Benchmark for C18H12CuS12 (P-1)

Volume. Calculations give 11.34 Å³/atom with LDA, 12.38 Å³/atom with r2SCAN+rVV10, 12.61 Å³/atom with rVV10, 12.45 Å³/atom with r2SCAN+D3(BJ) and 12.22 Å³/atom with HSE06+D3(BJ). In the lab it is 12.90 Å³/atom (293 K, diffraction).